Simulation summary

Formula	Space group	Case	Method	Remark	Result	lab value
TaAs	I4$_1$md	-	r2SCAN meta-GGA	-	atomic volume 17 Å^3/atom	-
Hg2ZnSe3	P3m1	at 4 GPa	SOGGA	-	atomic volume 25 Å^3/atom	-
ordered GaP$_{0.8}$Sb$_{0.2}$	I-4m2	-	DFT (PBEsol)	-	formation energy from the elements -0.3 eV per atom	-
BaTl$_2$Te$_4$	P4/nbm	-	PET-OMAD-S (machine-learned potential)	-	VRH shear modulus G 11.50 GPa; modulus of elasticity (Hill average) 28.76 GPa; stiffness matrix element C11 35.90 GPa; stiffness matrix element C12 10.50 GPa; stiffness matrix element C13 10.38 GPa; stiffness matrix element C33 38.67 GPa	-
Sc$_4$Al$_2$CN	P-3m1	-	DFT (PBEsol)	-	incompressibility 101 GPa	-
CaCdAsH	P6$_3$mc	uniaxially strained by +1.5% along [11-20]	r2SCAN meta-GGA	-	average transverse strain -0.399 %	-
MgSeO4	Pmn21	-	PET-OMat-S (machine-learned potential)	-	incompressibility 63 GPa	-
VNbC$_2$	P-6m2	-	rMS-RPBEl	-	formation energy from the elements -0.3 eV per atom	-
Ag$_2$CdZrS$_4$	I-42m	-	DFT (PBEsol)	-	formation energy from the elements -0.7 eV per atom	-
Cu3Au-type ZrPt$_3$	-	biaxially strained by +1.5% in the (001) plane	EAM (force field)	-	strain-induced change in total energy -0.314 meV per atom; direction-averaged in-plane stress σ$_{ip}$ (positive for tension) -0.179 GPa	-
RbCrS$_2$	R3m	biaxially strained by -1% in the (10-10) plane	PBEsol0	-	atomic volume 21 Å^3/atom	-
CaAuLi	Imm2	under 4.5 GPa pressure	DFT (PBEsol)	-	frequency of the lowest Γ-point optical mode (negative values denote imaginary frequencies) 56.44 cm^-1	-
Li$_4$ZnCuAl$_2$	Cmmm	-	HSE06 hybrid DFT	-	frequency of the lowest Γ-point optical mode (negative values denote imaginary frequencies) 15.40 cm^-1	-
Ga$_3$P$_2$Sb	I-4m2	under 6 GPa pressure	HSE06 hybrid DFT	-	theoretical E$_g$ (direct) 1.345 eV	Ga3P2Sb (alloy, F-43m): band gap = 1.65 eV (film)
MgCdSSe	Pmm2	biaxially strained by +1.6% in the (010) plane	DFT (PBEsol)	without LO-TO splitting	highest optical phonon frequency at Γ 318 cm^-1	-
Hg6S5Se	R3m	-	Stillinger-Weber (force field)	-	frequency of the lowest Γ-point optical mode (negative values denote imaginary frequencies) 25.41 cm^-1	-